DFT results

According to DFT-r2SCAN, Al2 Ga3 In1 N6 (Cm, #8) (uniaxially strained by -1% along [010]) has an energy difference ΔE with respect to the unstrained lattice of 1.055 meV atom⁻¹ and a uniaxial tensile stress (negative in compression) of -2.905 GPa.

According to DFT (LDA), Co6 Cu1 (R-3m, #166) (ε_biax = +2% in the (0001) plane) has a magnetic moment per atom of 1.32 μ_B/atom.

At the MACE-MPA-0 (machine-learned potential) level, TiO2(B) shows an average volume per atom of 12.3 A^3/atom. Experimentally, TiO2 (P42/mnm) has a volume of 10.39 Å³/atom (300 K, diffraction).

According to DFT-r2SCAN, Ge2 O8 Pb1 Si1 (Pmmm, #47) has a min. optical phonon freq. at Γ (imag. as negative) of 34.08 cm^-1.

At the DFT-PBEsol level, Mo1 N2 Zr1 (Pmm2, #25) shows a density of states N(E) averaged over approximately E_F ± 0.2 eV of 0.112 states/eV per atom.

According to HSE03, ordered Al0.5In1.5O3 (R3, #146) has a calculated E_g^dir of 2.991 eV.

According to DFT-PBE, Co1 Ti1 (P4/nmm, #129) has a calculated VBM–CBM gap of 0.00 eV. Measurements on Co1 Ti1 (Pm-3m) find a band gap of 0 eV (a metal, no gap).

At the DFT-PBEsol level, HfW (P4/mmm) shows an average volume per atom of 18.1 A^3/atom.